First-principles data

| Formula | Symmetry | System | Functional | Remark | Result | experiment |
|---|---|---|---|---|---|---|
| hexagonal K$_3$Sb | - | - | SevenNet-l3i5 (machine-learned potential) | - | cell volume per atom 44.0 Å³/atom | volume 42.02 Å³/atom (diffraction) |
| SnGeSiN4 | Pm | +0.5% uniaxial strain along [100] | PBE+D3(BJ) | - | effective mass of electrons 0.30 m_e | - |
| Li$_2$SbVO$_6$ | R$\bar{3}$, #148 | - | PBE | - | harmonic average of the effective mass of holes over crystal directions 1.892 m_e | - |
| Sr$_2$HgB$_2$O$_6$ | R$\bar{3}$m, #166 | ε$_{biax}$ = -2% in the (0001) plane | PBEsol | doubtful | harmonic average of the effective mass of holes over crystal directions 1.189 m_e | - |
| Hf2TiSiO8 | I-4m2 | - | HSE03 | - | calculated bandgap energy 5.27 eV | - |
| SrCaZrTiO$_6$ | P$\bar{4}$2c, #112 | - | LDA | doubtful | effective mass of electrons 1.05 m_e | - |
| Pt2NiCu3 | Cm | -2% biaxial strain in the (001) plane | PBEsol | doubtful: the average over energy may be far from the value at the Fermi level itself, and can even change the other way | density of states N(E) averaged over approximately E$_F$ ± 0.2 eV 0.712 states/eV per atom | - |
| SiP | - | two-dimensional crystal | PBEsol | - | mean distance to the closest neighbouring atom 2.268 angstrom; distance between the outermost atomic planes 4.751 angstrom; lattice parameter a 3.509 angstrom; length of lattice vector b 20.34 angstrom; average Si-site bond length (4 nearest neighbors) 2.292 angstrom | - |
| γ-PtBi$_2$ | - | ε$_{biax}$ = +1.2% in the (0001) plane | PBE | doubtful | energy difference ΔE with respect to the unstrained lattice 2.372 meV/atom | - |
| Sc$_2$AlGaN$_4$ | P3m1, #156 | under uniaxial strain of -2.4% in the [1$\bar{1}$00] direction | PET-OMat-S (machine-learned potential) | - | energy difference ΔE with respect to the unstrained lattice 4.072 meV/atom; stress along the uniaxial loading direction (positive for tension) -4.174 GPa | - |
| epsilon-In$_2$S$_3$ | - | ε$_{biax}$ = +2.4% in the (0001) plane | PBE | without LO-TO splitting | maximum zone-center phonon frequency (no LO-TO splitting) 303 cm^-1 | unstrained In2S3 (tetragonal defect spinel, I41/amd): highest zone-centre phonon 367 cm⁻¹ (Raman scattering) |
| SnSiC2 | P3m1 | -2.4% biaxial strain in the (0001) plane | PBE | - | lattice parameter a 3.268 angstrom; c lattice constant 16.65 angstrom; volumetric mass density 5.525 g/cm3; mean distance to the closest neighbouring atom 1.977 angstrom; shortest bond length from Si to its first coordination sphere 1.857 angstrom; maximum distance from Si to its first-shell neighbors 1.983 angstrom | - |
| InP | P$\bar{6}$m2, #187 | - | r2SCAN | - | volumetric mass density 5.604 g/cm3; mean distance to the closest neighbouring atom 2.790 angstrom; lattice parameter a 3.828 angstrom; c lattice constant 3.404 angstrom; shortest interatomic distance involving In 2.790 angstrom | InP (F-43m): density 4.79 g/cm³ (theoretical density) |
| HfSnS$_4$ | - | two-dimensional crystal | LDA | - | conduction band minimum below the vacuum level 6.52 eV | - |
| ScAu2 | I4/mmm | - | PBEsol+SOC | - | density of states N(E) averaged over approximately E$_F$ ± 0.2 eV 0.366 states/eV per atom; average v$_F$ 5.477 10⁵ m/s | - |
| 6H-SiC | P63mc | +5.4% shear strain between [11-20] and [0001] | PBE | - | harmonic average of the effective mass of holes over crystal directions 0.584 m_e; energy difference ΔE with respect to the unstrained lattice 15.28 meV/atom; shear stress 8.602 GPa | unstrained SiC (6H, P63mc): hole mass 1 m_e |
| triphylite (LiFePO$_4$) | - | - | HSE03 | not the ground state | calculated bandgap energy 3.80 eV | - |
| PbSi$_2$Ge$_3$ | P3m1, #156 | - | PBE | - | cell volume per atom 25.4 Å³/atom | - |
| GeSi3 | P-4m2 | +3.6% biaxial strain in the (100) plane, other dimensions held | PBEsol | without LO-TO splitting | maximum zone-center phonon frequency (no LO-TO splitting) 458 cm^-1 | Si0.75Ge0.25 (diamond-type random alloy, Fd-3m): highest zone-centre phonon 502 cm⁻¹ (film, 300 K, Raman scattering) |
| Hf$_2$TiS$_3$Se$_3$ | Cm, #8 | ε$_{biax}$ = -1.5% in the (001) plane | r2SCAN+D3(BJ) | - | cell volume per atom 22.1 Å³/atom | - |
| In$_2$O$_2$Te | I4/mmm, #139 | - | rSCAN | - | calculated bandgap energy 0.00 eV | - |
| Ca$_3$La$_3$Sn$_2$ | Pmmm, #47 | - | revPBE | - | density of states N(E) averaged over approximately E$_F$ ± 0.2 eV 0.982 states/eV per atom | - |
| ZrSn2S6 | - | sheet | LDA | - | effective mass of electrons 0.60 m_e | - |
| RuNiAl$_2$ | Fm$\bar{3}$m, #225 | - | PBEsol | - | density of states N(E) averaged over approximately E$_F$ ± 0.2 eV 0.394 states/eV per atom; average v$_F$ 4.531 10⁵ m/s | - |
| Ti$_3$VO$_8$ | P$\bar{4}$m2, #115 | under uniaxial strain of +1.5% in the [001] direction | PBE | - | lattice parameter a 3.771 angstrom; c lattice constant 9.775 angstrom; volumetric mass density 3.853 g/cm3; mean distance to the closest neighbouring atom 1.935 angstrom; shortest bond length from O to its first coordination sphere 1.922 angstrom; maximum distance from O to its first-shell neighbors 2.037 angstrom | - |
| HgCd$_2$S$_2$Se | P3m1, #156 | - | PET-OMat-S (machine-learned potential) | - | cell volume per atom 27.6 Å³/atom | - |
| spinel Sn$_3$N$_4$ | Fd$\bar{3}$m, #227 | - | PBE | - | calculated bandgap energy 0.51 eV | band gap 1.6 eV (γ, spinel, direct, approximate) |
| AlIn$_2$N$_3$ | P$\bar{3}$m1, #164 | - | PBE | - | effective mass of electrons 0.12 m_e | - |
| Mg$_3$Zn$_5$O$_8$ | Pm, #6 | Pm ordering, 54% unlike pairs | PBEsol | - | volumetric mass density 4.620 g/cm3; mean distance to the closest neighbouring atom 1.969 angstrom; lattice parameter a 7.634 angstrom; length of lattice vector b 3.264 angstrom; c lattice constant 7.637 angstrom; cell angle beta (conventional cell) 94.58 ° | - |
| CrB-type CaSi | Cmcm, #63 | P = 8 GPa | PBEsol | - | cell volume per atom 20.6 Å³/atom | CaSi (Cmcm) at ambient pressure: volume 24.22 Å³/atom (diffraction) |
| wurtzite HgS | - | - | Stillinger-Weber (force field) | - | bulk modulus K 69 GPa | HgS (cinnabar): bulk modulus 19.4 GPa (isothermal, powder XRD) |
| YZnTlC$_2$ | P$\bar{4}$m2, #115 | - | r2SCAN | doubtful | density of states N(E) averaged over approximately E$_F$ ± 0.2 eV 0.310 states/eV per atom | - |